First-principles data

Calculations on UAsTe (P4/nmm, #129) with N12 yield a net magnetization of 0.8 μB per atom. In the lab, UAsTe (I4/mmm) shows a saturation moment per atom of 0.43 μB (magnetization).